DFT results

- zircon-type lutetium orthovanadate (I4₁/amd), +1.6% biaxial strain in the (001) plane: DFT (r2SCAN) calculated smallest valence-to-conduction band gap at the same k-point 3.345 eV [lab value: unstrained LuVO4 (I41/amd): band gap = 3.79 eV (normal-incidence reflectance maximum)]
- Au3VTe4 (P-43m): hybrid DFT (HSE06) calculated smallest valence-to-conduction band gap at the same k-point 1.256 eV, reciprocal of the direction-averaged inverse hole effective mass 0.300 m_e